Crystal	Space group	System	experimental value	Method	Remark	Result
C2LiLuO6	R-3	Ba at the Lu position (BaLu), 1 in 4	-	optB88-vdW	doubtful: it includes the strain energy of another functional's geometry	substitution energy 3.41 eV
Ni3Sn4	R-3m	-	Ni3Sn4 (C2/m): formation enthalpy -168 kJ/mol	optB86b-vdW	doubtful: it includes the strain energy of another functional's geometry	ΔHf -0.25 eV per atom
YPt2Al3	P-3m1	neutral Y-on-Pt antisite, 54-atom cell, from the pure elements	-	DFT-PBEsol	-	E_form 3.20 eV
HfS4Sn	Pmc21	-	-	PET-OMAD-S+D3(BJ) (machine-learned potential)	-	ΔHf -1.10 eV per atom
CoNi5Pd2	R3m	Ag at the Ni position (AgNi) (site 4 of 5), 20% Ag	-	PBEsol+DMFT	-	largest long-lived d-shell local moment in the paramagnetic state 1.740 μB; maximum instantaneous local moment of a d shell 1.945 μB
barium hafnium sulfide	Cmmm	Bi at the Hf position (BiHf), 1 in 6	-	DFT (LDA)	doubtful: the moment doesn't fit the electron count, so bands are partly filled on this k-mesh	theoretical width of the largest electronic gap close to EF 1.117 eV; theoretical ε(lowest unoccupied) − ε(highest occupied) 0.000 eV
O4VW	P-421m	-	-	rMS-RPBEl	-	theoretical VBM–CBM gap 0.00 eV
LaFe2	Fd-3m	neutral La vacancy, 24-atom cell, Fe-rich	-	DFT-PBEsol	-	E_form 1.86 eV
Pb3GeSe4	C2/m	-	-	hybrid DFT (HSE06)	-	theoretical VBM–CBM gap 0.39 eV
N6OP4 (010)	Pnnm	10.3 Å film	-	PET-OMAD-S (machine-learned potential)	-	specific surface energy 1.13 J/m²
ε-Al8Fe5	-	-	-	SCAN+rVV10	doubtful: it includes the strain energy of another functional's geometry	ΔHf -0.29 eV per atom
La4Pt4Sr (100)	I4/m	4.8 Å film	-	DFT-PBEsol	-	DOS near EF (about ±0.2 eV) 0.781 states/eV per atom
Ni3Pt4Sn	I4/mmm	-	-	SevenNet-0 (machine-learned potential)	-	average volume per atom 14.6 Å³ per atom
A15 Mo3Pt	Pm-3n	Ag at the Pt position (AgPt), 1 in 8	-	DFT (r2SCAN)	-	a-axis lattice constant 4.988 angstrom; average of the 12 shortest interatomic distances from the doping site 2.799 angstrom; change in average atomic volume 0.226 %
IrRh2CoO8	Cmmm	neutral O vacancy (next to 1 Co and 2 Rh), 24-atom cell, from the pure elements	-	DFT-PBEsol	-	E_form 2.64 eV
As5BiY6 (010)	C2/m	12.4 Å film	-	hybrid DFT (HSE06)	doubtful: it includes the strain energy of another functional's geometry	specific surface energy 1.47 J/m²
Al4Rh3Ru	Pmmm	neutral interstitial O (O_i), 32-atom cell	-	HISS	-	DOS near EF (about ±0.4 eV) 0.169 states/eV per atom
ordered Sn0.125Si0.875C	Pmm2	Ge at the Si position (GeSi) (site 5 of 5), 14.3% Ge	-	optB88-vdW	-	theoretical width of the largest electronic gap close to EF 1.343 eV; theoretical ε(lowest unoccupied) − ε(highest occupied) 1.343 eV
Mo4V (001)	C2/m	5.3 Å film	-	r2SCAN+SOC	-	DOS near EF (about ±0.2 eV) 0.884 states/eV per atom
PtAgBi2	P-3m1	(10-10) surface, 11.5 Å film	-	r2SCAN+SOC	-	work function 4.11 eV
Fe2Se2Tl (100)	I4/mmm	5.4 Å film	-	DFT (r2SCAN)	-	total magnetic moment per atom 1.29 μB/atom
AlLiMoOs (110)	F-43m	4.3 Å film	-	PBEsol+DMFT	-	largest long-lived d-shell local moment in the paramagnetic state 0.269 μB; maximum instantaneous local moment of a d shell 1.806 μB; m*/m_band 1.118
BrCa2H3	P-3m1	neutral vacancy on the Br sublattice (VBr), 54-atom cell	-	hybrid DFT (HSE06)	-	mean outward relaxation of the nearest neighbours around the defect -0.022 angstrom; largest host-atom relaxation distance 0.039 angstrom
InLuO3 (100)	Pnma	11.4 Å film	-	DFT-PBEsol	-	specific surface energy 1.34 J/m²
disilver hydrogen phosphate	P3112	Hg at the Ag position (HgAg) (5-fold site), 1 in 6	-	DFT-PBEsol	-	theoretical width of the largest electronic gap close to EF 1.519 eV; theoretical ε(lowest unoccupied) − ε(highest occupied) 0.000 eV
NaAlP2Se6	C2	-	-	MACE-MPA-0+D3(BJ) (machine-learned potential)	-	compression modulus 30 GPa
AgAl3Zr12	P4/mmm	neutral vacancy on the Zr sublattice (VZr) (site 2 of 5), 32-atom cell	-	DFT (r2SCAN)	-	mean outward relaxation of the nearest neighbours around the defect -0.069 angstrom; largest host-atom relaxation distance 0.157 angstrom
ordered TiSi0.75Ge0.25	P2/m	neutral vacancy on the Ge sublattice (VGe), 32-atom cell	-	optB88-vdW	-	DOS near EF (about ±0.4 eV) 0.678 states/eV per atom
Ge2Mo2TiZr	Pmn21	-	-	PET-OMat-S (machine-learned potential)	-	average volume per atom 16.8 Å³ per atom
Hf5MnSb2 (101)	I4/mcm	4.9 Å film	-	DFT-PBEsol	-	average nearest-neighbor distance 2.611 angstrom; slab thickness between the outermost nuclei 3.628 angstrom; shortest interatomic contact 2.110 angstrom
PtTeY2 (11-20)	R-3m	4.1 Å film	-	DFT-PBEsol	-	specific surface energy 0.98 J/m²
CuIr8 (100)	I4/mmm	4.0 Å film	-	HISS	-	theoretical VBM–CBM gap 0.00 eV